erbium cobalt silicide ErCo2Si2 (space group I4/mmm), aluminum substitutional on silicon (AlSi), x_Al = 25%; DFT-r2SCAN (remark: doubtful: the cell isn't fully relaxed); DOS within ~0.4 eV of EF: 0.616 states/eV per atom; spin polarization near the Fermi level: -28.23 %; total spin moment per cell: 5.77 μB; maximum atom-resolved spin moment: 2.931 μB
barium lead tin oxide Ba4PbSn3O12 (space group Im-3m), neutral lithium interstitial (Li_i), 40-atom simulation cell; DFT-PBEsol; DOS within ~0.4 eV of EF: 0.053 states/eV per atom
CdZnSSe (space group Pmm2), neutral sulfur vacancy defect (VS) (site 1 of 3), 24-atom simulation cell; PBEsol+D3(BJ); theoretical largest spacing between adjacent energy levels near the Fermi level: 1.024 eV; theoretical energy gap between occupied and unoccupied states: 1.024 eV; vs experiment: Cd0.5Zn0.5S0.5Se0.5 (wurtzite, P63mc): band gap = 2.43 eV (film, 300 K, optical transmission)
Mo2SSeTe2, Bi substituting for Se in a sheet, 1 in 6; N12 (remark: doubtful); electron work function: 4.7 eV
(100) AgBiSTe surface (space group P4/nmm), 9.4 Å thick film; PET-MAD-S 1.6 (machine-learned potential); γ_surf: 0.1 J m-2
BaAg2SiSTe3 (space group P1), antimony substitutional on sulfur (SbS), 1/4 substitution; DFT-PBEsol; unit-cell edge length a: 6.507 Å; unit-cell edge length b: 6.765 Å; c lattice constant: 6.812 Å; average distance from the dopant atom to the nearest neighboring atom: 2.486 Å; volume change per atom: 2.234 %
(10-10) intermetallic MgLaAu2Zn2 surface (space group P-3m1), 11.6 Å thick film; DFT-PBEsol; DOS within ~0.2 eV of EF: 0.645 states/eV per atom
intermetallic ScFe2Al4 (space group I4/mmm), neutral scandium vacancy defect (VSc), 28-atom simulation cell; PBEsol+DMFT; maximum long-time d-shell magnetic moment in the paramagnetic phase: 1.210 μB; instantaneous d-shell moment (maximum over sites): 2.041 μB
Sr2Pd3Au3Ga2 (space group C2/m); DFT-HSE06; theoretical energy band gap: 0.0 eV
intermetallic CoCuAl2 (space group Fm-3m); SevenNet-0 (machine-learned potential); GH: 22.52 GPa; E_VRH: 64.32 GPa; single-crystal elastic constant C11: 161.4 GPa; single-crystal elastic constant C12: 143.4 GPa; single-crystal elastic constant C44: 40.86 GPa; ν (Hill average): 0.428
mitrofanovite Pt3Te4 (space group R-3m), Ga substituting for Pt (next to 3 Pt and 3 Te), 1 in 12; DFT-PBEsol; ΔE_sub: 0.7 eV
Mn4VFeGe2N2 (space group I422); BEEF-vdW (remark: doubtful); DOS within ~0.4 eV of EF: 0.833 states/eV per atom; spin polarization near the Fermi level: -22.34 %
SbGaTe3 (space group P21/m), free-standing 2D crystal, 2-layer stack; rVV10; CBM depth below vacuum: 4.8 eV
palladium copper bromide PdCuBr6 (space group C2/m), free-standing 2D crystal, 2-layer stack; DFT (LDA); theoretical energy band gap: 0.0 eV
hafnium titanium tantalum germanide HfTiTa2Ge2 (space group I4mm), scandium substitutional on tantalum (ScTa), 1/10 substitution; DFT-r2SCAN; unit-cell edge length a: 3.829 Å; c lattice constant: 14.53 Å; doped-site bond distance d_avg, averaged over the 12 nearest neighbours: 2.912 Å; volume change per atom: 0.472 %
sodium mercury bismuth fluoride NaHgBiF6 (space group P3); LC-ωPBE; theoretical largest spacing between adjacent energy levels near the Fermi level: 10.16 eV; theoretical energy gap between occupied and unoccupied states: 10.16 eV